Calculated properties

1. cesium perchlorate (CsClO4) in P-3m1, no. 164: HSE06 calculated minimum direct band gap 7.43 eV
2. Ca2 Na2 O6 in I213, no. 199: HSE06 calculated minimum direct band gap 5.30 eV
3. CPO2NF2 in I-4: r2SCAN+D4 calculated minimum direct band gap 6.64 eV
4. cryolite (sodium hexafluoroaluminate): HSE06 calculated minimum direct band gap 9.61 eV
5. I4 Li2 Mg1 in I-4, no. 82: HSE06 calculated minimum direct band gap 4.92 eV
6. SrB2O4 in C2/c: HSE06 calculated minimum direct band gap 7.04 eV
7. RbBe2F5 in P321: HSE06 calculated minimum direct band gap 9.53 eV
8. Ag3 K1 S2 in P-3m1, no. 164: HSEsol calculated minimum direct band gap 2.89 eV, density 4.32 g/cc
9. colquiriite-type LiCaCrF6: r2SCAN calculated minimum direct band gap 3.76 eV
10. Al1 O6 Ti2 Tl1 in C2/m, no. 12: r2SCAN+rVV10 calculated minimum direct band gap 3.28 eV
11. Rb2LiTlF6 in Fm-3m: HSE06 calculated minimum direct band gap 5.55 eV, density 5.23 g/cc, formation energy ΔEcp relative to the most competing phases 8 meV atom⁻¹
12. Cl1 Cr1 F1 in Pmmn, no. 59: PBE calculated minimum direct band gap 1.28 eV
13. I7 Mn1 Na1 Ti1 in Cmc21, no. 36: PBE calculated minimum direct band gap 0.89 eV
14. Ca1 Hf1 Pt2 Sb2 in P-4m2, no. 115: HSE06 calculated minimum direct band gap 1.08 eV
15. calcium arsenide (Ca3As2) in P-4m2, no. 115: r2SCAN+rVV10 calculated minimum direct band gap 1.74 eV
16. F6 Pd1 Ti1 in Fm-3m, no. 225: r2SCAN calculated minimum direct band gap 2.56 eV
17. CsGeIBr2 in P4bm: HSE06 calculated minimum direct band gap 0.84 eV
18. α-lead orthovanadate in C2, no. 5: r2SCAN calculated minimum direct band gap 3.17 eV
19. bismuth thiophosphate (BiPS4) in P4/nbm, no. 125: HSE06+D3 calculated minimum direct band gap 1.22 eV, calculated electronic band gap Eg with SOC included 0.90 eV, density 4.62 g/cc, formation energy ΔEcp relative to the most competing phases 114 meV atom⁻¹ [experiment: BiPS4 (Ibca): density 4.18 g/cm³ (single crystal, directly measured density)]
20. I3 S2 Sb1 Sn2 in Cmc21, no. 36: HSE06 calculated minimum direct band gap 1.36 eV [experiment: I3 S2 Sb1 Sn2 (orthorhombic, Cmcm): band gap 1.5 eV]
21. SrGeTeO6 in P312: HSE06 calculated minimum direct band gap 5.43 eV, density 5.26 g/cc, formation energy ΔEcp relative to the most competing phases -64 meV atom⁻¹
22. Lu2O2(SeO4) in C2/c: HSE06 calculated minimum direct band gap 5.20 eV, density 8.12 g/cc, formation energy ΔEcp relative to the most competing phases 58 meV atom⁻¹
23. Mn2 Sb1 Te1 Tl1 in Cmcm, no. 63: r2SCAN calculated minimum direct band gap 0.92 eV
24. lanthanum oxyiodide (LaOI) in P4/nmm, no. 129: r2SCAN+D3 calculated minimum direct band gap 3.76 eV [experiment: band gap 4.82 eV (powder, diffuse reflectance)]
25. Cs2 F13 K2 Ti3 in P4/mmm, no. 123: r2SCAN+U calculated minimum direct band gap 2.05 eV
26. Bi1 F6 Lu1 in P-6m2, no. 187: HSE06 calculated minimum direct band gap 7.15 eV, density 8.53 g/cc, formation energy ΔEcp relative to the most competing phases 104 meV atom⁻¹
27. Mo5 Se3 Te7 in Cm, no. 8: HSE06 calculated minimum direct band gap 1.51 eV
28. dicesium disulfide (Cs2S2) in Pa-3, no. 205: r2SCAN+rVV10 calculated minimum direct band gap 2.53 eV
29. cesium pentafluoroaluminate (Cs2AlF5) in P4/mmm, no. 123: HSE06 calculated minimum direct band gap 7.91 eV
30. Ga1 H6 Mg1 Na1 in P-31c, no. 163: HSE06 calculated minimum direct band gap 3.16 eV
31. F3 Li1 V1 in R-3, no. 148: r2SCAN+U calculated minimum direct band gap 3.54 eV
32. LiCoAlF6 in P312: r2SCAN+U calculated minimum direct band gap 4.14 eV